Calculated properties

Calculations on orthorhombic aluminum tungstate with B3LYP yield a highest zone-centre mode frequency (LO/TO splitting included) of 1057 1/cm.

When CdSnAs2 (I-42d) is measured, the Young's modulus is 75 GPa. With HSE06, we obtain for chalcopyrite CdSnAs2 (space group I-42d) a rigidity modulus μ of the isotropic aggregate of 26.9 GPa, an aggregate Young's modulus of 69.3 GPa, a polycrystalline Poisson's ratio ν of 0.290, a c11 of 78.8 GPa, a c12 of 42.8 GPa and a c13 of 43.4 GPa.

Experimentally, KZnF3 (Pm-3m) has a = 4.05 Å. Calculations on perovskite potassium zinc fluoride with rev-vdW-DF2 yield a lattice parameter along the a axis of 4.081 Å.

Experimentally, Eu3Fe5O12 (Ia-3d) has a = 12.498 Å (garnet). With HSEsol, we obtain for EuIG (europium iron garnet) a lattice parameter along the a axis of 12.370 Å.

In experiments on Bi2O2Se (I4/mmm), the formation enthalpy is -438 kJ/mol, or -0.907 eV per atom (give or take 0.035, at 298 K, from decomposition pressures). With r2SCAN, we obtain for Bi2O2Se (space group I4/mmm) a formation enthalpy of -1.05 eV atom⁻¹.

Experimentally, CuTe (Pmmn) has a volume of 22.45 Å³/atom (diffraction). Calculations on vulcanite copper monotelluride with LDA yield an average volume per atom of 21.2 Å3/atom.

Calculations on cubic perovskite cesium calcium chloride (space group #221) with BEEF-vdW yield an average volume per atom of 33.7 Å3/atom.

Experimentally, Eu3S4 (I-43d) has a = 8.533 Å (Th3P4 type). With LAK, we obtain for europium(II,III) sulfide (space group #220) a lattice parameter along the a axis of 8.708 Å.

As measured, Zn2GeO4 (R-3) has a band gap of 4.68 eV. Calculations on rhombohedral zinc germanate (r²SCAN-relaxed geometry) with LC-ωPBE yield a calculated minimum direct energy gap of 9.56 eV.

When Cs2Ag2TiS4 (P42/mcm) is measured, the volume is 27.35 Å³/atom (153 K, diffraction). With r2SCANh, we obtain for Cs2Ag2TiS4 (space group P42/mcm) an average volume per atom of 28.2 Å3/atom.

In the lab, Mg (P63/mmc) shows a = 3.209, c = 5.211 Å (hcp, 298 K). Calculations on hcp Mg (space group P63/mmc) with PBE+D3 yield a lattice parameter along the a axis of 3.138 Å and a c of 5.094 Å.

With vdW-DF-cx, we obtain for Cr5Ge3 (space group #140) an average volume per atom of 12.4 Å3/atom.

With r2SCAN, we obtain for Fe3Al2Si3O12 (space group Ia-3d) a cohesive energy E_coh of 6.02 eV atom⁻¹.

Calculations on dicalcium magnesium disilicate (space group #113) with PBE yield an electronic dielectric constant of 2.89.

With HSE06, corrected for spin-orbit coupling, we obtain for NaYTe4O10 (space group #133) a formation enthalpy of -1.55 eV atom⁻¹.

Experimentally, CdO (Fm-3m) has a formation enthalpy of -61.7 kcal/mol, or -1.34 eV/atom (monteponite, 298 K). Calculations on rock-salt cadmium oxide with r2SCAN0 yield a formation enthalpy of -1.23 eV atom⁻¹.

Calculations on cubic spinel cadmium chromite (after r2SCAN+rVV10 structural relaxation) with HSE06 (remark: on the structure from r²SCAN+rVV10, of the electrons alone, at long wavelengths) yield a refractive index (RI) of 2.11 and a birefringence Δn of 0.000.

Calculations on tetragonal yttrium phosphate with optB86b-vdW yield a formation enthalpy of -3.19 eV atom⁻¹.

As measured, LaOs2 (Fd-3m) has a volume of 19.29 Å³/atom (diffraction). Calculations on hexagonal Laves phase LaOs2 with revPBE yield an average volume per atom of 19.6 Å3/atom.

Experiment gives Mg2Pb (Fm-3m) a C44 of 30.9 GPa. Calculations on antifluorite magnesium plumbide with AM05 yield a c33 of 65.2 GPa, a c44 of 28.0 GPa and a c66 of 28.0 GPa.

In experiments on HoNiSb (F-43m), a = 6.262 Å (powder). Calculations on HoNiSb (space group #216) with r2SCAN+rVV10 yield a lattice parameter along the a axis of 6.260 Å.

Calculations on TeCl4 (space group C2/c) with HSE06 (remark: it relaxed far from the starting structure) yield a lattice parameter along the a axis of 18.637 Å, a lattice parameter b of 10.575 Å, a c of 17.460 Å and a lattice angle β of 113.90 °.

Experimentally, SrB6 (Pm-3m) has a formation enthalpy of -0.312 eV/atom (298 K). With vdW-DF2, we obtain for strontium hexaboride (space group #221) a formation enthalpy of -0.52 eV atom⁻¹.

As measured, CaAl2 (Fd-3m) has a Young's modulus of 85.5 GPa (nanoindentation) and a C11 of 97 GPa. With BEEF-vdW, we obtain for C15 CaAl2 (space group #227) a rigidity modulus μ of the isotropic aggregate of 42.4 GPa, an aggregate Young's modulus of 102 GPa, a polycrystalline Poisson's ratio ν of 0.203, a c11 of 115 GPa, a c12 of 28.3 GPa and a c13 of 28.3 GPa.